Benchmark for NbRh (Pmma)

Band gap: calculated: r2SCAN meta-GGA 0.00 eV; GGA-PBE 0.00 eV; r2SCAN+rVV10 0.00 eV; HSE06 hybrid DFT 0.00 eV; AM05 0.00 eV; mBEEF 0.00 eV; PBEsol+DMFT 0.00 eV; GGA-PBEsol 0.00 eV; SCAN 0.00 eV; HSE12s+SOC 0.00 eV; DFT-LDA 0.00 eV; PBEsol+SOC 0.00 eV; TPSS 0.00 eV; rev-vdW-DF2 0.00 eV | lab: 0 eV (B19, a metal, no gap)
Volume: calculated: r2SCAN+rVV10 15.58 Å³/atom; r2SCAN meta-GGA 15.73 Å³/atom; PET-OMAD-S (machine-learned potential) 15.39 Å³/atom; SevenNet-l3i5 (machine-learned potential) 16.16 Å³/atom; PET-MAD-S 1.6 (machine-learned potential) 15.76 Å³/atom; CHGNet 0.3.0 (machine-learned potential) 16.18 Å³/atom; GGA-PBEsol 15.39 Å³/atom; GGA-PBE 15.95 Å³/atom; PET-OMat-S (machine-learned potential) 16.1 Å³/atom | lab: 15.25 Å³/atom (diffraction)